elpasolite Cs2NaLuBr6 (Fm-3m): calculated and measured properties

Lattice constant a
- expt.: 11.23 Å
- calculated, HSE06: 11.37 Å